[DFT-HSE06] AgBS2 [I-42d]: computed bandgap = 3.0 eV
[PBEsol, with HSE06's band energies] MoWSe4 [P-6m2], carriers: holes: ρ_acoustic/ρ_total for holes, to the nearest 5% = 5 %, hole DOS effective mass from the HSE06 band structure = 0.73 m_e
[Boltzmann equation in PET-MAD, on a structure that the potential relaxed and DFT didn't] NbTaLi2O4 [P-6m2], temperature: 300: relative weight of the Wigner coherence term in κ_lat at 300 K (BTE with an ML interatomic potential) = 1.00 %, relative weight of the four-phonon channel in the scattering of phonons that carry heat, from MLIP-based Boltzmann transport at 300 K = 11.0 %, mean free path above which phonons carry half of the heat at 300 K (Boltzmann transport, machine-learned potential) = 21.2 nm, phonon thermal conductivity along a at 300 K from the BTE with MLIP force constants = 20.09 W/mK, lattice thermal conductivity along the b axis at 300 K from the Boltzmann transport equation with a machine-learning potential = 20.09 W/mK, c-axis lattice thermal conductivity at 300 K from the Boltzmann transport equation with a machine-learned potential = 4.40 W/mK
[r²SCANh] 27R-SiC (remark: without LO-TO splitting): ω_max(Γ) = 978 cm-1; vs observed: SiC (3-layer polytype, F-43m): highest zone-centre phonon = 795 cm⁻¹ (Raman)
[DFT-r2SCAN] TaTi3N4 [Pm-3m]: shear modulus = 195 GPa, Young's modulus = 485 GPa
[r²SCAN+rVV10] AlSiS3 [C2/m]: density ρ = 2.61 g/cc, energy above the lowest-energy combination of other phases = 40 meV atom⁻¹, cohesion energy = 4.48 eV per atom
[HSEsol] HfScBaSbSe6 [Pc]: enthalpy of formation = -1.4 eV per atom
[DFT-r2SCAN] Co12Pt17 [I-43m]: shear modulus = 58 GPa, Young's modulus = 160 GPa
[r²SCAN+U] Ti2O3 [C2/c]: computed Eg^dir = 0.97 eV
[DFT-r2SCAN] beta-B2O3: density ρ = 3.10 g/cc, energy above the lowest-energy combination of other phases = 11 meV atom⁻¹, cohesion energy = 6.71 eV per atom; vs observed: density = 3.11 g/cm³ (B2O3-II); B2O3 (phase not stated): cohesive energy = 3145.7 kJ/mol (298 K, enthalpy of atomisation at 298.15 K)
[DFT-r2SCAN] TiCoN2 [C2/m] (remark: the magnetic order is undecided): net magnetic moment μ = 0.0 μB/atom
[DFT-r2SCAN] Ru2Re3TiB9 [P-62m]: density ρ = 10.36 g/cc, cohesion energy = 6.73 eV per atom, N(EF) = 0.444 per eV per atom
[DFT-r2SCAN] Y5Th3B20 [P1]: r2SCAN full-QHA average linear CTE at 300 K = 6.0 ×10⁻⁶ K⁻¹, fraction of the positive contribution to thermal expansion canceled by modes with negative Grüneisen parameters at 300 K (r2SCAN) = 0.00 %, mean thermal pressure coefficient over 300–1000 K (r2SCAN) = 3.03 MPa/K
[DFT-HSE06] Hf2GeO6 [P42/mnm] (remark: without LO-TO splitting): ω_max(Γ) = 814 cm-1
[DFT-r2SCAN] Ga3InN4 [Pmn21]: shear modulus = 95 GPa, Young's modulus = 242 GPa
[r²SCAN+rVV10] In2SrAsP [P-3m1]: cell volume per atom = 27 A^3/atom
[GW (G0W0@r²SCAN)] LiInTe2 [P-4m2]: computed bandgap = 2.1 eV; vs observed: LiInTe2 (chalcopyrite, I-42d): band gap = 1.46 eV
[PET-OMATPES, in a cluster expansion on structures that the potential relaxed and DFT didn't] Co3FeSi8 [Pm-3m], pair: Co Fe: disordering temperature from a cluster expansion fitted to a machine-learning potential = 60 K, complete disordering temperature (MLIP-based cluster expansion) = 60 K, antisite fraction at 1000 K from an MLIP-based cluster expansion = 75 %, ordering energy from an MLIP-based cluster expansion = 2 meV atom⁻¹
[DFT-r2SCAN] Li2SiP2 (010) surface [Fdd2]: surface formation energy = 0.7 J/m²
[DFT-r2SCAN] ThAl4C4 [P-3m1]: density ρ = 5.43 g/cc, energy above the lowest-energy combination of other phases = 82 meV atom⁻¹, cohesion energy = 5.89 eV per atom
[DFT-r2SCAN] SnAu2CdS4 [Pmma]: density ρ = 6.53 g/cc, energy above the lowest-energy combination of other phases = 35 meV atom⁻¹, cohesion energy = 3.27 eV per atom
[DFT-r2SCAN] OsIrAl2 [Fm-3m], (111) surface: surface formation energy = 3.0 J/m²
[r²SCAN+U] T′-phase CuLa2O4: computed Eg^dir = 1.05 eV, computed fundamental gap including spin–orbit effects = 0.74 eV
[DFT-r2SCAN] Li2InAl [R-3m]: second-largest principal plasma energy ħω_p as a fraction of the largest = 1, planar-surface αs = 42 %, daylight transmittance at a film thickness of 10 nm = 10 %, quasi-static Q_LSPR (−ε1/ε2) at 250 nm = 2.39, spectral reflectance at 250 nm = 77 %, reflectance difference between polarizations at 250 nm = 0 points